ScCoIr2B2 [Cccm] by PBEsol -> density of states within about 0.4 eV of the Fermi level 0.456 states/eV per atom
CrAu$_{4}$ [C2/m] by optB88-vdW -> density of states within about 0.4 eV of the Fermi level 0.465 states/eV per atom, largest spin moment on one atom 3.539 μB [experimental value: CrAu4 (Au4X structure, I4/m): ordered moment = 3.2 μB (for Cr, literature magnetic measurement)]
La$_{3}$Y$_{3}$Li$_{3}$Mg$_{2}$Al [Imm2] by HSE06 -> density of states within about 0.4 eV of the Fermi level 0.924 states/eV per atom
La$_{4}$Ga$_{2}$Pb$_{3}$Ge$_{3}$ [C2] by PBEsol -> density of states within about 0.4 eV of the Fermi level 0.493 states/eV per atom
Pt5S3Se5Te2 [P3m1], at 2 GPa by LDA (VWN) -> density of states within about 0.4 eV of the Fermi level 0.310 states/eV per atom
W2TiMoTe8 [P-6m2] by LDA -> density of states within about 0.4 eV of the Fermi level 0.310 states/eV per atom
TaWMo$_{2}$S$_{8}$ [P3m1] by HSE06+D3(BJ) -> density of states within about 0.4 eV of the Fermi level 0.147 states/eV per atom
Nb$_{3}$TeSe$_{8}$ [C2/m] by LDA -> density of states within about 0.4 eV of the Fermi level 0.555 states/eV per atom
Al$_{4}$N$_{2}$PAs [Pmm2] by r2SCAN -> density of states within about 0.4 eV of the Fermi level 0.095 states/eV per atom, highest zone-centre vibration of the computed cell 596.0 cm⁻¹
RuGe$_{2}$ [I4/mcm] by r2SCAN+SOC -> density of states within about 0.4 eV of the Fermi level 0.497 states/eV per atom
ZrAu4 [I4/m] by HSE06 -> density of states within about 0.4 eV of the Fermi level 0.315 states/eV per atom, highest zone-centre vibration of the computed cell 186.5 cm⁻¹
Ti$_{2}$Nb$_{2}$SeS [Imma] by r2SCAN+SOC -> density of states within about 0.4 eV of the Fermi level 0.589 states/eV per atom
Zn$_{3}$Al [Pm$\bar{3}$m] by HSE06 -> density of states within about 0.4 eV of the Fermi level 0.270 states/eV per atom
Ta$_{2}$V$_{4}$N$_{3}$ [C2/m] by r2SCAN+SOC -> density of states within about 0.4 eV of the Fermi level 0.562 states/eV per atom
Pt$_{5}$Ag$_{4}$ [I4/mmm] by SG4 -> density of states within about 0.4 eV of the Fermi level 0.780 states/eV per atom
MnFe2Al3 [P4/mmm] by TM -> density of states within about 0.4 eV of the Fermi level 0.910 states/eV per atom, spin polarisation near the Fermi level -58.68 %, largest spin moment on one atom 2.221 μB